{"compound": "orthorhombic TaWB₂", "space_group": "Amm2", "method": "a learned potential, quasi-harmonic to first order, on a structure that the potential relaxed and DFT didn't", "orientationally averaged coefficient of linear thermal expansion α at 300 K from a machine-learned interatomic potential [ppm/K]": 5.4, "average linear CTE (300–1000 K, MLIP) [ppm/K]": 6.4, "Grüneisen parameter γ at 300 K (MLIP)": 1.77, "(∂P/∂T)_V at 300 K from a machine-learned interatomic potential [MPa/K]": 5.14, "linear thermal expansion coefficient along the a axis at 300 K from a machine-learning potential [ppm/K]": 4.6, "b-axis CTE at 300 K (ML potential) [ppm/K]": 6.7}
{"compound": "tetragonal MnSn₄", "space_group": "I4/mmm", "system": "(116) face", "method": "r²SCAN+rVV10", "γ_surf [J/m^2]": 0.8}
{"compound": "SiPN3", "space_group": "Pmn21", "method": "DFT (r2SCAN)", "ΔHf [eV atom⁻¹]": -0.8}
{"compound": "orthorhombic RbZnCl₃", "space_group": "Cmc2₁", "method": "G₀W₀@r²SCAN, before the exciton", "calculated G0W0 band gap without excitonic effects [eV]": 7.44}
{"compound": "Th2Zn17-type Y₂Fe₁₇", "method": "DFT (r2SCAN)", "maximum local magnetic moment [μB]": 2.91, "net magnetization [T]": 1.92, "magnitude of the spin polarisation of the Fermi-level density of states [%]": 47, "energy change from FM to the most stable non-FM ordering [meV per magnetic atom]": 151, "expt.": "ordered moment = 1.87 μB (for Fe, 10 K, neutron powder diffraction), saturation moment per atom = 1.737 μB (10 K, neutron powder diffraction)"}
{"compound": "monoclinic Sn₅Se₆", "space_group": "C2/m", "system": "spin polarisation off", "method": "r²SCAN+rVV10", "ΔHf [eV atom⁻¹]": -0.4}
{"compound": "monoclinic C₂H₄O₂SeS", "space_group": "Pc", "method": "r²SCAN+D4", "ΔHf [eV atom⁻¹]": -0.3}
{"compound": "TiV2C2", "space_group": "Immm", "method": "DFT (r2SCAN)", "magnetic moment per atom [μB/atom]": 0.0}
{"compound": "AgMg2F5", "space_group": "Cmmm", "method": "hybrid DFT (HSE06)", "atomic volume [Å³/atom]": 12}
{"compound": "monoclinic CuNbTe₂", "space_group": "P2₁/m", "method": "r²SCAN+rVV10", "bulk modulus B0 [GPa]": 76}
{"compound": "tetragonal YCoGa₃Ge", "space_group": "I4mm", "method": "DFT (r2SCAN)", "bulk modulus B0 [GPa]": 97}
{"compound": "cubic Ti₆Rh₇Al₁₆", "space_group": "Fm-3m", "method": "DFT (r2SCAN)", "ΔHf [eV atom⁻¹]": -0.8}
{"compound": "tetragonal AgAl₃As₂Se₂", "space_group": "P-4m2", "method": "hybrid DFT (HSE06)", "calculated VBM–CBM gap [eV]": 2.1}
{"compound": "hexagonal Li₅Ni₃N₃", "space_group": "P-62m", "method": "DFT (r2SCAN)", "ΔHf [eV atom⁻¹]": -0.4}
{"compound": "Cd2MnI6", "space_group": "P-31m", "method": "r²SCAN+U+rVV10", "ΔHf [eV atom⁻¹]": -0.8}
{"compound": "C2N2S3", "space_group": "Pnma", "method": "r²SCAN+rVV10", "crystallographic density Dx [g cm⁻³]": 1.90, "energy of cohesion [eV atom⁻¹]": 4.44}
{"compound": "hexagonal TiSe", "space_group": "P-6m2", "method": "DFT (r2SCAN)", "ΔHf [eV atom⁻¹]": -1.3, "expt.": "TiSe (phase not stated): formation enthalpy = -222 kJ/mol (298.15 K, provisional value, uncertainty 42 kJ/mol, phase homogeneity range uncertain, calorimetry)"}
{"compound": "hexagonal Mg₃(BO₃)F₃", "space_group": "P6₃/m", "method": "hybrid DFT (HSE06)", "calculated smallest direct gap [eV]": 7.61}
{"compound": "rhombohedral MgMnTi₂O₆", "space_group": "R3", "method": "DFT (r2SCAN)", "bulk modulus B0 [GPa]": 177}
{"compound": "Al2CS", "space_group": "P-3m1", "method": "DFT (r2SCAN)", "calculated VBM–CBM gap [eV]": 2.9}
{"compound": "MnCo5Al4", "space_group": "P4/mmm", "method": "DFT (r2SCAN)", "remark": "the magnetic order is undecided", "maximum local magnetic moment [μB]": 3.17, "net magnetization [T]": 0.49, "magnitude of the spin polarisation of the Fermi-level density of states [%]": 40, "energy change from FM to the most stable non-FM ordering [meV per magnetic atom]": 0.0}
{"compound": "LaMnSi", "space_group": "P4/nmm", "system": "no spin", "method": "DFT (r2SCAN)", "bulk modulus B0 [GPa]": 68}
{"compound": "AlSb2S4Br", "space_group": "C2/m", "method": "diffusion Monte Carlo on cohesion (with LDA's fixed nodes)", "DMC cohesive energy [eV atom⁻¹]": 3.40}
{"compound": "V6O13", "space_group": "C2/m", "method": "r²SCAN+U", "crystallographic density Dx [g cm⁻³]": 3.92, "formation energy ΔEcp relative to the most competing phases [meV atom⁻¹]": -5, "DOS at EF [per eV per atom]": 0.10, "expt.": "density = 3.9 g/cm³ (monoclinic)"}